{"compound": "InSe", "space_group": "R3m", "method": "PBE+D3(BJ)", "formation energy [eV per atom]": -0.5, "measured": "formation enthalpy -118 kJ/mol (at 298 K)"}
{"compound": "ordered Ge0.75Si0.25O2", "space_group": "P2/m", "method": "MACE-MPA-0 (machine-learned potential)", "formation energy [eV per atom]": -2.0}
{"compound": "Pt3PdBi8", "space_group": "R-3", "method": "DFT (PBE)", "formation energy [eV per atom]": -0.2}
{"compound": "ZnAl3C3", "space_group": "R3m", "method": "PET-OMat-S (machine-learned potential)", "formation energy [eV per atom]": 0.1}